According to DFT (PBEsol), wolframite-type NiMoO₄ (P2/c, no. 13) ((001) biaxial strain, ε∥ = -3%, ε⊥ = 0) has a magnetic moment of 0.32 μ_B/atom.

At the LDA+U level, trigonal CaFeTeO₆ (P312, no. 149) (parallel spin configuration) shows a magnetic moment of 0.44 μ_B/atom.

At the PBEsol+SOC level, tetragonal Ti₄RhCo₃ (P4/mmm, no. 123) shows a magnetic moment of 0.35 μ_B/atom.

According to DFT (PBEsol), orthorhombic PuGe (Pnma, no. 62) (+1% (100) biaxial strain) has a magnetic moment of 2.91 μ_B/atom.

According to BEEF-vdW, orthorhombic RuNiCo₆ (Pmm2, no. 25) has a magnetic moment of 1.26 μ_B/atom.

According to r2SCAN meta-GGA, WCo3 (R-3m) has a magnetic moment of 0.36 μ_B/atom.

According to HSEsol, tetragonal Mn₂IrRh₂PtAl₂ (P4̄m2, no. 115) (P4̄m2 ordered phase, 100% dissimilar pairs) has a magnetic moment of 1.18 μ_B/atom.

Measurements on Co2B (I4/mcm) find a net moment of 0.54 μB/atom (at a low temperature, by magnetometry, on a single crystal). According to HSE12s, tetragonal Co₂B (I4/mcm, no. 140) (-1% [110] uniaxial strain) (remark: doubtful: the cell isn't fully relaxed) has a magnetic moment of 1.35 μ_B/atom.